Calculated properties

Calculations on HfIr2 (Cmmm) with r2SCAN yield a mean atomic volume of 16.0 Å3/atom.
With HSEsol, we obtain for Mg8Cd23ZnSe32 (P-42m) a mean atomic volume of 27.3 Å3/atom.
With r2SCAN, we obtain for Heusler Ir2MnGa a mean atomic volume of 13.9 Å3/atom.
Calculations on In3AsS3 (Cm) with r2SCAN yield a mean atomic volume of 26.8 Å3/atom.
With r2SCAN+rVV10, we obtain for SrIn (Fdd2) a mean atomic volume of 33.8 Å3/atom.
With r2SCAN+rVV10, we obtain for Th5Bi3 (P63/mcm) a mean atomic volume of 31.8 Å3/atom.
Calculations on Cu32H (Pm-3m) (spin polarization neglected) with r2SCAN yield a mean atomic volume of 11.2 Å3/atom.
Calculations on KLiSi2O5 (P21) with r2SCAN+rVV10 yield a mean atomic volume of 12.8 Å3/atom. Measurements on it find a volume of 12.99 Å³/atom (150 K, diffraction).
With r2SCAN, we obtain for pyrochlore In2Ru2O7 a mean atomic volume of 11.3 Å3/atom.
With r2SCAN+rVV10, we obtain for Mn2CoB2 (Cmmm) a mean atomic volume of 9.1 Å3/atom.
With r2SCAN, we obtain for PbYO (P4/nmm) a mean atomic volume of 21.0 Å3/atom.
With r2SCAN+rVV10, we obtain for Hg2GeTe4 (I-42m) a mean atomic volume of 34.1 Å3/atom.
With r2SCAN+U, we obtain for AlVO3 (R3c) a mean atomic volume of 9.3 Å3/atom.
Calculations on Ca2CoTaO6 (P21/m) with r2SCAN+U yield a mean atomic volume of 11.6 Å3/atom.
Calculations on Hg7Cd24PdTe32 (P2) with r2SCAN+rVV10 yield a mean atomic volume of 34.4 Å3/atom.
Calculations on SrBi2O6 (P42/mnm) (spin polarization neglected) with r2SCAN yield a mean atomic volume of 15.1 Å3/atom. Experiment gives SrBi2O6 (P-31m) a volume of 15.77 Å³/atom (diffraction).
Calculations on PbYCuS3 (Pnma) with r2SCAN yield a mean atomic volume of 21.8 Å3/atom.
Calculations on RuBe3Cd4Sn8P16 (I-4) with r2SCAN yield a mean atomic volume of 22.9 Å3/atom.
Calculations on Cu2BeGeSe4 (I-4) with r2SCAN+rVV10 yield a mean atomic volume of 20.0 Å3/atom.
With r2SCAN+rVV10, we obtain for cubic perovskite CsCaCl3 (Pm-3m) a mean atomic volume of 31.0 Å3/atom.
With r2SCAN, we obtain for Y4Pt3Ga (Pmm2) a mean atomic volume of 22.5 Å3/atom.
Calculations on La2Si2O7 (C2/m) with r2SCAN+rVV10 yield a mean atomic volume of 14.6 Å3/atom. Experimentally, La2Si2O7 (P-1) has a volume of 13.17 Å³/atom (diffraction).
With r2SCAN, we obtain for Nb2VC2 (C2/m) a mean atomic volume of 12.1 Å3/atom.
With r2SCAN, we obtain for Sc5Rh2 (C2/c) a mean atomic volume of 21.1 Å3/atom.